DFT results

compound, space group, system, observed, method, remark, result
WMoSe3Te, P-6m2, "neutral Se antisite on the W site (Se_W), 48-atom cell", -, LDA, -, calculated largest energy gap near the Fermi level 0.299 eV; calculated HOMO-LUMO energy gap ΔEHL 0.000 eV
InGa7P6Sb2, Pm, -, -, r2SCANh, -, calculated largest energy gap near the Fermi level 1.224 eV; calculated HOMO-LUMO energy gap ΔEHL 1.224 eV
M-type gadolinium tantalate, -, "Na substituting for Ta (Na_Ta), 1 in 4", -, HSE06, -, calculated largest energy gap near the Fermi level 2.526 eV; M_tot per cell 24 μ_B; largest single-site spin moment (m_max) 6.849 μ_B
titanium dioxide-II, -, "Pb substituting for Ti (Pb_Ti), 1 in 8", "TiO2 (Pbcn): band gap = 3.18 eV (powder, nanostructure, valence-loss EELS and UV-VIS diffuse reflectance)", HSE06, -, calculated largest energy gap near the Fermi level 3.595 eV; calculated HOMO-LUMO energy gap ΔEHL 3.595 eV
In2GaBP4, Pm, "As substituting for P (site 4 of 4), 1 in 16", -, evGW0@PBEsol, -, calculated largest energy gap near the Fermi level 0.807 eV; calculated HOMO-LUMO energy gap ΔEHL 0.807 eV
BaSi2, P4332, "Zr substituting for Ba, 1 in 8", "undoped BaSi2 (phase not stated): band gap = 1.3 eV (indirect, approximate)", HSE06, doubtful, calculated largest energy gap near the Fermi level 0.215 eV; calculated HOMO-LUMO energy gap ΔEHL 0.215 eV
Cs2CaSe2, C2/c, -, -, HSE12s, -, calculated largest energy gap near the Fermi level 3.213 eV; calculated HOMO-LUMO energy gap ΔEHL 3.213 eV
pseudo-hollandite TlCr5S8, -, "neutral S vacancy (V_S) (site 2 of 4), 28-atom cell", -, HSE06, not the ground state, calculated largest energy gap near the Fermi level 0.332 eV; calculated HOMO-LUMO energy gap ΔEHL 0.303 eV; M_tot per cell 32 μ_B; largest single-site spin moment (m_max) 3.435 μ_B
Sr2Cu2HfSe5, C2/m, -, -, r2SCANh, -, calculated largest energy gap near the Fermi level 0.873 eV; calculated HOMO-LUMO energy gap ΔEHL 0.873 eV
ordered Sr0.75Ca0.25S, P4/mmm, "Se substituting for S (Se_S) (next to 6 Sr), 1 in 16", -, DD-r2SCANH, -, calculated largest energy gap near the Fermi level 4.250 eV; calculated HOMO-LUMO energy gap ΔEHL 4.250 eV
MgAc2O4, I4/mmm, "neutral Mg vacancy, 35-atom cell", -, HSE06, -, calculated largest energy gap near the Fermi level 2.760 eV; calculated HOMO-LUMO energy gap ΔEHL 0.000 eV; M_tot per cell 2 μ_B; largest single-site spin moment (m_max) 0.342 μ_B
USb2O6, C2/m, "neutral O vacancy (next to 1 Sb), 36-atom cell", -, HSE06+D3(BJ), -, calculated largest energy gap near the Fermi level 1.356 eV; calculated HOMO-LUMO energy gap ΔEHL 1.300 eV
LaLuO3 (lanthanum lutetium oxide), R-3, "neutral Kr interstitial (Kr_i), 30-atom cell", "LaLuO3 (Pnma): optical gap = 5.6 eV (at an unstated temperature, on a single crystal)", HSE06, -, calculated largest energy gap near the Fermi level 5.164 eV; calculated HOMO-LUMO energy gap ΔEHL 5.164 eV
Cu2GaAlSe4, I-42m, "As substituting for Se (As_Se), 1 in 16", "undoped CuAl0.5Ga0.5Se2 (alloy): band gap = 2.21 eV (single crystal, 10 K, from A exciton series, wavelength-modulated reflectivity)", r2SCAN, -, calculated largest energy gap near the Fermi level 0.523 eV; calculated HOMO-LUMO energy gap ΔEHL 0.000 eV
InAlS3, C2/m, -, -, M05, -, calculated largest energy gap near the Fermi level 3.284 eV; calculated HOMO-LUMO energy gap ΔEHL 3.284 eV
2H delafossite copper gallium oxide, -, -, "CuGaO2 (Pna21): band gap = 1.47 eV (powder, diffuse reflectance absorption edge)", PBEsol, -, calculated largest energy gap near the Fermi level 0.952 eV; calculated HOMO-LUMO energy gap ΔEHL 0.952 eV